Simulation summary

At the HSEsol level, Cr₂Ti₂O₇ (P1̄) shows a computed electronic band gap of 3.40 eV.
According to evGW0, ZnTiN₂ (P4̄m2) has a computed electronic band gap of 2.92 eV.
According to HSE06 hybrid DFT, Na₂BiNbO₆ (P2₁/c) has a computed electronic band gap of 2.71 eV.
According to r2SCAN meta-GGA, Sc₂PdSi₃ (Fmmm) has a computed electronic band gap of 0.00 eV.
In the lab, Zn4B6O12Se (I-43m) shows a band gap of 4.42 eV (optical). At the HSE06 hybrid DFT level, Zn4B6O12Se (I-43m) shows a computed electronic band gap of 6.14 eV.
At the HSE06 hybrid DFT level, CsRbCdSiSe₄ (Pca2₁) shows a computed electronic band gap of 2.99 eV.
As measured, Cu2ZnSnSe4 (I-4) has a band gap of 1.0 eV. According to HSE06 hybrid DFT, stannite-type Cu₂ZnSnSe₄ has a computed electronic band gap of 0.69 eV.
At the r2SCAN meta-GGA level, Sr₂LaGeN (Pnma) shows a computed electronic band gap of 0.50 eV.
According to HSE06 hybrid DFT, HfZr₂Ta₂O₁₁ (Pnna) has a computed electronic band gap of 4.82 eV.
According to HSE06 hybrid DFT, ZnAl₂GeSb₄ (I4̄2m) has a computed electronic band gap of 0.81 eV.
At the HSE06 hybrid DFT level, ordered In₀.₅Al₀.₅Se (I4/mcm) shows a computed electronic band gap of 0.12 eV.
At the DD-r2SCANH with spin-orbit coupling level, BeGaNS (Pca2₁) shows a computed electronic band gap of 4.70 eV.
At the G0W0 with spin-orbit coupling level, K₄AuI₃ (Cmmm) shows a computed electronic band gap of 5.41 eV.
According to HSE06 hybrid DFT, TlAg2Ga3Al4Se12 (P21) has a computed electronic band gap of 2.86 eV.
In the lab, MgSiN2 (Pna21) shows a band gap of 5.6 eV (X-ray emission and absorption). According to HSE06 hybrid DFT, MgSiN₂ (P4₁2₁2) has a computed electronic band gap of 4.96 eV.
At the r2SCAN+U level, CsTlTi₄V₆O₂₄ (P2₁) shows a computed electronic band gap of 2.87 eV.
At the HSE06 hybrid DFT level, MnWO₄ (P2/c) shows a computed electronic band gap of 3.53 eV.
According to HSE06 hybrid DFT, Ca₂Al₃O₆ (P6₃mc) has a computed electronic band gap of 1.35 eV.
According to HSE06 hybrid DFT, Sc₂Ti₂O₇ (C2/m) has a computed electronic band gap of 5.51 eV.
According to G0W0 with spin-orbit coupling, LaSeS (P21/c) has a computed electronic band gap of 0.50 eV.
According to r2SCAN+rVV10, Y₃Se₄ (Pm3̄m) has a computed electronic band gap of 0.00 eV.
According to HSE06 hybrid DFT, ordered Sn₀.₅Ge₀.₅O₂ (I4₁/a) has a computed electronic band gap of 3.13 eV.
At the HSE06 hybrid DFT level, LiMgNiBi (F4̄3m) shows a computed electronic band gap of 0.00 eV.
In experiments on La4Ti3O12 (R-3), the band gap is 3.9 eV (powder, diffuse reflectance). At the HSE06 hybrid DFT level, La₄Ti₃O₁₂ (R3̄) shows a computed electronic band gap of 4.57 eV.